In2GaAlN4 (indium gallium aluminum nitride) (Ama2) by GFN1-xTB (tight binding) -> volume per atom 14.7 Å³/atom
delta3-molybdenum mononitride, +0.5% strain applied along the [0001] axis by PET-OMAD-S (machine-learned potential) -> volume per atom 9.8 Å³/atom; vs lab value: unstrained MoN (P63mc): volume = 10.01 Å³/atom (diffraction)
Sn2CO6 (C222) by r2SCAN+D3(BJ)-ATM -> volume per atom 16.3 Å³/atom
AuCu5Sn6 intermetallic (P-3m1), 8 GPa by SevenNet-l3i5 (machine-learned potential) -> volume per atom 18.4 Å³/atom
CdSnSe2 (cadmium tin selenide) (P4mm) by r2SCAN+rVV10 -> volume per atom 27.2 Å³/atom
TiMoNi2Si4 (titanium molybdenum nickel silicide) (P2/m) by MACE-MPA-0 (machine-learned potential) -> volume per atom 13.2 Å³/atom
W2SeTe3 (P3m1) by LDA -> volume per atom 22.9 Å³/atom
Fe8Co7Ni (P4/mmm) by EAM (force field) -> volume per atom 11.4 Å³/atom
CoPtGeSi (Pm) by PBE -> volume per atom 14.4 Å³/atom
Mg4GeSiO8 (P3m1), biaxially strained by +2.25% in the (10-10) plane by SevenNet-l3i5 (machine-learned potential) -> volume per atom 11.4 Å³/atom
InAl3As4 (P-43m), +0.75% uniaxial strain along [001] by PET-OMAD-S (machine-learned potential) -> volume per atom 24.2 Å³/atom
TiCoCu2 intermetallic (P4mm), 1.5 GPa by EAM (force field) (remark: doubtful: it relaxed to a cell whose proportions differ from the given one's by over 8%) -> volume per atom 13.0 Å³/atom
LaCN2Cl (P21/m), biaxially strained by +3% in the (001) plane by PBEsol -> volume per atom 16.1 Å³/atom; vs lab value: unstrained LaCN2Cl (P21/m): volume = 15.92 Å³/atom (diffraction)
Cs2CuF6 (cesium copper fluoride) (Fm-3m), biaxially strained by -3% in the (001) plane by PET-OMat-S (machine-learned potential) -> volume per atom 20.6 Å³/atom; vs lab value: unstrained Cs2CuF6 (Fm-3m): volume = 19.41 Å³/atom (diffraction)
2H-tungsten telluride by r2SCAN+rVV10 -> volume per atom 25.7 Å³/atom
BaSrHf2O6 (barium strontium hafnium oxide) (P4/mmm) by PBEsol -> volume per atom 14.0 Å³/atom
LiScHf2O6 (lithium scandium hafnium oxide) (Pmm2) by PBEsol -> volume per atom 13.5 Å³/atom
GaInO3 (gallium indium oxide) (Cm) by PBEsol -> volume per atom 12.0 Å³/atom; vs lab value: GaInO3 (P63/mmc): volume = 11.42 Å³/atom (diffraction)
W5Ta intermetallic (Cmmm) by r2SCAN -> volume per atom 16.3 Å³/atom
TaSbV2O10 (Pm) by LDA -> volume per atom 12.7 Å³/atom
Pb3ZrO5 (lead zirconium oxide) (I4/mcm), 6 GPa by PBEsol -> volume per atom 14.9 Å³/atom
CeYCo4Si4 (C2/m), +1% biaxial strain in the (001) plane by PBE -> volume per atom 15.2 Å³/atom
MnFe2CoB2 (manganese iron cobalt boride) (Cm) by SevenNet-0 (machine-learned potential) -> volume per atom 8.9 Å³/atom
WMoS2Se2 (P-6m2), biaxially strained by -4.5% in the (0001) plane by GFN1-xTB (tight binding) -> volume per atom 16.8 Å³/atom
Li2TaNbO6 (lithium tantalum niobium oxide) (R3) by PET-MAD-S 1.6 (machine-learned potential) -> volume per atom 10.5 Å³/atom
NbW3S7Se (Cm), -1% strain applied along the [100] axis by PBE+D3(BJ) -> volume per atom 17.8 Å³/atom
NaLiNb2O6 (R3) by PBE -> volume per atom 11.8 Å³/atom
Y2HfSiO7 (Cm) by r2SCAN -> volume per atom 14.5 Å³/atom
B2 TiFe by PET-OMat-S (machine-learned potential) -> volume per atom 12.9 Å³/atom; vs lab value: volume = 13.18 Å³/atom (diffraction)
rutile hafnium dioxide by r2SCAN -> volume per atom 12.4 Å³/atom; vs lab value: HfO2 (P21/c): volume = 11.53 Å³/atom (diffraction)
moschelite (HgI) (I4/mmm), +0.75% uniaxial strain along [100] by BLYP+D3(BJ) -> volume per atom 31.2 Å³/atom; vs lab value: unstrained HgI (I4/mmm): volume = 34.92 Å³/atom (150 K, diffraction)
Mn2Fe2N (manganese iron nitride) (Cmmm) by PBE -> volume per atom 10.7 Å³/atom